Computed values

DFT-r2SCAN run on InRu2Nb [Fm-3m, no. 225] finished: average volume per atom = 15.9 Å³/atom
DFT (LDA) run on PtPd3 [I4/mmm] finished: D(E) averaged from about 0.2 eV below to about 0.2 eV above EF = 1.976 states/eV per atom, mean Fermi speed = 2.734 10⁵ m/s, relative total energy (Pm-3m phase taken as zero) = 5.33 meV atom⁻¹
HSEsol run on BiGa2Rh4Nb4Sb [I-4, no. 82] finished: calculated energy gap = 0.98 eV
DFT-PBEsol run on Sn6SeTe5 [C2/m, no. 12] finished: polycrystalline shear modulus in the Voigt-Reuss-Hill approximation = 28.97 GPa, E_VRH = 72.36 GPa, Poisson's ratio (Voigt–Reuss–Hill average) = 0.249, polycrystalline longitudinal sound velocity = 3.642 km/s, speed of sound (shear waves, polycrystal) = 2.106 km/s, θD from the mean sound velocity = 223.3 K
DFT-PBEsol run on wurtzite InP, -1.6% [11-20] uniaxial strain (remark: without LO-TO splitting) finished: highest-frequency Γ mode without LO–TO splitting = 329 cm^-1; vs experiment: unstrained InP (zinc blende (B3), F-43m): highest zone-centre phonon 306.9 cm⁻¹ (confocal micro-Raman)
TM run on LuGeTe [P4/nmm, no. 129], with the lattice vectors of ScGeTe finished: D(E) averaged from about 0.2 eV below to about 0.2 eV above EF = 0.439 states/eV per atom
PET-OMat-S (machine-learned potential) run on Ni3CuMo2Ti6 [I4mm, no. 107] (remark: doubtful: the cell and its end members may not have kept one structure) finished: alloy formation enthalpy from the P4/mmm parent compounds Ti3MoCu2 and Ti3MoNi2 = -0.573 meV atom⁻¹
optB86b-vdW run on Cr2MoIr6Zn3 [Cmmm] (remark: doubtful: it includes the strain energy of another functional's geometry) finished: formation energy from the elements = -0.24 eV/atom
optPBE-vdW run on Ga2Au2SSe3 [C2, no. 5] (remark: doubtful: this method may have relaxed the cell to another structure than the given one) finished: electron effective mass = 0.34 m_e
MACE-MPA-0 (machine-learned potential) run on CrB-type YSi [Cmcm, no. 63], +1.5% (100) biaxial strain finished: average volume per atom = 22.2 Å³/atom
DFT (LDA) run on Ca2Ge4AsP3 [Pm, no. 6], under +6.75% shear between [010] and [001] finished: D(E) averaged from about 0.2 eV below to about 0.2 eV above EF = 0.086 states/eV per atom, total energy per atom referenced to zero strain = 20.97 meV atom⁻¹, shear stress = 4.928 GPa
DFT-r2SCAN run on Ag2ZnSiS4 [I-4] finished: ρ = 4.371 g/cm3, mean distance to the closest neighbouring atom = 2.268 Å, lattice parameter along the a axis = 5.705 Å, c = 10.21 Å, average Si-site bond length (4 nearest neighbors) = 2.137 Å; vs experiment: Ag2ZnSiS4 (monoclinic, Pc): density 4.366 g/cm³ (calculated from X-ray cell)
HSE12 run on Co3GeAl2 [P4/mmm, no. 123] finished: calculated energy gap = 0.00 eV
SCAN run on SrMg2Zr3N6 [C2/m] (remark: doubtful: it includes the strain energy of another functional's geometry) finished: formation energy from the elements = -1.55 eV/atom
r2SCAN+D3(BJ)-ATM run on KAsF4 [C2, no. 5], -0.75% (001) biaxial strain finished: calculated energy gap = 5.28 eV
r2SCAN+D3(BJ) run on GeGaSbSe [P3m1, no. 156] finished: formation energy from the elements = -0.26 eV/atom
DFT-HSE06 run on Ta2K2SeS3 [P3m1, no. 156] finished: calculated Eg^dir = 1.453 eV
DFT (LDA) run on TaSi [Pnma, no. 62], +1% [001] uniaxial strain finished: D(E) averaged from about 0.2 eV below to about 0.2 eV above EF = 0.518 states/eV per atom, total energy per atom referenced to zero strain = 1.394 meV atom⁻¹, tension-positive uniaxial stress = 3.228 GPa
r2SCAN+D3(BJ) run on HgLiFrTeSe [C2221, no. 20] (remark: doubtful) finished: mean clamped-ion dielectric constant = 6.231, static refractive index n(0) averaged over directions = 2.496
DFT-PBEsol run on Au2Mg2Cs2Se3S [Cm, no. 8] finished: average volume per atom = 28.2 Å³/atom
DFT-r2SCAN run on SbGaF6 [R-3, no. 148] (remark: without LO-TO splitting) finished: highest-frequency Γ mode without LO–TO splitting = 577 cm^-1
HSE03+SOC run on HgLi2Br2I2 [P1, no. 1] finished: electron effective mass = 0.48 m_e
r2SCAN+D3(BJ) run on CsNO3 [Pmmn, no. 59] finished: calculated Eg^dir = 3.721 eV
DFT-PBEsol run on ZnCdMg2S4 [R3m, no. 160] (remark: doubtful) finished: total (electronic + ionic) dielectric constant = 28.0